| crystal | symmetry | case | functional | remark | result | experiment |
|---|---|---|---|---|---|---|
| Cu2ZnGeTeS3 | Cm | temperature: 900, carriers: electrons, doping: 19 | DFT (r2SCAN) | - | electron drift mobility along the second-best axis at T = 900 K from AMSET 56 cm² V⁻¹ s⁻¹; Fröhlich scattering fraction for electrons in the impurity-free crystal at 900 K 84 %; polar optical phonon scattering rate of electrons in the pure crystal at 900 K 72.2 per ps; AMSET-calculated mobility at 900 K for an electron concentration of 10¹⁹ cm⁻³ 40 cm² V⁻¹ s⁻¹; electron conductivity σn at 900 K (10¹⁹ electrons/cm³, AMSET) 65 S/cm; ratio of the maximum n-type power factor along the best axis to the worst-axis power factor at the same carrier concentration (AMSET, 900 K) 1.8 | - |
| Mg2Zn17 | R-3m | - | r²SCAN, from the optical spectrum | - | plasma frequency of the Drude term 6.19 eV | - |
| Sr3InSbO7 | I4mm | - | hybrid DFT (HSE06) | - | enthalpy of formation -2.22 eV per atom | - |
| Sc4SiSe3 | I4/mmm | - | DFT (r2SCAN) | - | electron–phonon coupling constant times mean square phonon energy (r2SCAN, including any spin–orbit correction) 161 meV²; ω_log (r2SCAN, with any SOC correction) 21.1 meV | - |
| Mo2O3 | R-3c | - | HSE06, on the structure from r²SCAN+U, of the electrons alone, at long wavelengths | - | double refraction 0.014; optical index n 2.623 | - |
| Pd5AgAs | P4/mmm | - | DFT (r2SCAN) | - | avg. imaginary dielectric constant from band-to-band transitions (800–2500 nm) 34.6; mean absorption cross section per unit volume of a small sphere in water at wavelengths from 700 to 1350 nm 5.0 μm² per μm³; mean absorption cross section per unit volume of a small sphere in water at wavelengths from 400 to 700 nm 18.1 μm² per μm³ | - |
| RuO2 | P42/mnm | gap: HSE06 | an index that was given by hand | with an index that was given by hand | reticle-induced offset in best focus between two pitches 18.0 nm; absorber thickness for OD = 3 at λ = 193 nm 89 nm; dense-line contrast of the mask 95.1 %; refractive index n of the film at 193 nm 0.75; optical constant k of the film at 193 nm 1.29 | - |
| YPtGa5 | P4/mmm | (112) surface | DFT (r2SCAN) | - | γ_surf 0.88 J/m^2 | - |
| (211)-oriented NaSr3 surface | Pm-3m | - | DFT (r2SCAN) | - | electron work function 2.60 eV | - |
| SrMoO4 | C2/m | - | hybrid DFT (HSE06) | - | computed Eg 5.79 eV | - |
| Ca8Fe5Al3O20 | P1 | - | r²SCAN+U | - | maximum magnetic moment on an individual atom 3.93 Bohr magnetons; magnetic polarization J 0.00 T; energy change from FM to the most stable non-FM ordering -122 meV per magnetic atom | - |
| chalcopyrite AgAlS2 | I-42d | - | HSE06+D3 | - | computed Eg^dir 3.29 eV; computed band gap with SOC 3.28 eV; volumetric mass density 4.03 g/cc; ΔE vs. competing phases -47 meV atom⁻¹ | band gap = 3.13 eV (single crystal, room-temperature gap), band gap = 3.13 eV (chalcopyrite), density = 3.94 g/cm³ (chalcopyrite) |